Task: estimate the r2SCAN result for Cs₂ZnGeTe₄ in I-42m (remark: without LO-TO splitting).
Answer: ω_max(Γ) 230 cm-1

Q: What does HSE06+BSE give for scandium niobate (ScNbO₄) in C2/c?
A: The binding energy of the first direct exciton is 0.582 eV and the index of refraction at 589 nm (excitons included) is 2.385.

Task: estimate the PBEsol result for yttrium pyrogermanate (Y₂Ge₂O₇) in C2/m (-1% equibiaxial strain in (001)).
Answer: volume per atom 13.9 Å^3/atom
In the lab, unstrained Y2Ge2O7 (P43212) shows a volume of 13.01 Å³/atom (295 K, diffraction).

Q: What does PBEsol give for Sc₂TeSe in P-6m2 (+3% axial strain in the [0001] direction)?
A: The theoretical band-gap energy is 0.00 eV.

Task: estimate the PET-OMat-S (machine-learned potential) result for MoNi₆Al in P4/mmm.
Answer: bulk modulus B0 199 GPa

Q: What does PBEsol give for Zr₃CoNi₂Si₃ in P-62m?
A: The bulk modulus B0 is 179 GPa.

Task: estimate the vdW-DF3-opt2 result for Bi2O2Se in Immm.
Answer: theoretical band-gap energy 0.75 eV

Q: What does sX-LDA give for Cd3ZnSTe3 in R3m?
A: The theoretical band-gap energy is 0.80 eV.

Task: estimate the optB86b-vdW result for CdMg4S4Se in I-4m2 (-3% biaxial strain in the (110) plane).
Answer: theoretical minimum vertical band gap 2.510 eV

Q: What does HSE06 give for Ba₃Sr₃P₃ICl₂ in Cm (-3.6% equibiaxial strain in (001))?
A: The wavenumber of the lowest-lying optical phonon at the Brillouin zone centre (negative if imaginary) is 57.89 cm-1.

Task: estimate the rVV10 result for In₃Ga₂Al₂P₇ in R3m.
Answer: theoretical minimum vertical band gap 0.802 eV

Q: What does r2SCAN give for SrNiRuGe₂ in I-4m2 (+3% equibiaxial strain in (001)) (remark: without LO-TO splitting)?
A: The ω_max(Γ) is 264 cm-1.

Q: What does PBEsol give for BaCu₂Si₂N in I4/mmm?
A: The volume per atom is 16.2 Å^3/atom.

Q: What does r2SCAN give for HfNbCSn in P-6m2?
A: The near-Fermi-level density of states (DOS, window half-width ≈ 0.2 eV) is 0.561 states/eV per atom.

Q: What does mBEEF give for rhombohedral potassium niobate (shear strain of +4.5% between the [11-20] and [1-100] directions)?
A: The strain-induced change in total energy is 5.360 meV/atom and the shear stress σs is 2.875 GPa.

Q: What does HSE06 give for AlGa₃P₄ in P3m1?
A: The wavenumber of the lowest-lying optical phonon at the Brillouin zone centre (negative if imaginary) is 67.99 cm-1.